Calculated properties

Q: What does HSE06 give for the (111) face of CaF2 [Fm-3m, no. 225] (12.5 Å film)?
A: The ionization potential (IP) is 9.66 eV.
In experiments on CaF2 (Fm-3m), the ionisation energy is 11.96 eV (printed as work function, counted from valence band top).

Q: What does LDA give for a sheet of WSSe (remark: doubtful)?
A: The ionization potential (IP) is 6.02 eV.

Q: What does optB88-vdW give for the (010) surface of Ga3AlAs2P2 [Cm] (5.9 Å film)?
A: The ionization potential (IP) is 5.52 eV.

Q: What does PBEsol give for the (100) surface of BaTeS2 [P-421m] (3.6 Å film)?
A: The ionization potential (IP) is 4.43 eV.

Task: estimate the PBE+D3(BJ) result for an ultrathin sheet of InTe [P63/mmc, no. 194] (3 layers).
Answer: ionization potential (IP) 4.89 eV

Q: What does PBEsol give for an ultrathin sheet of HfSSe?
A: The ionization potential (IP) is 5.70 eV.

Q: What does PBE give for the (100) surface of Al2PAs [P-4m2] (13.9 Å film)?
A: The ionization potential (IP) is 5.44 eV.

Q: What does revPBE give for an ultrathin sheet of Ge2SSe [P21/m, no. 11] (1 layer)?
A: The ionization potential (IP) is 4.56 eV.
Experimentally, Ge2SSe (alloy, Pnma) has an ionisation energy of 5.6 eV (XPS).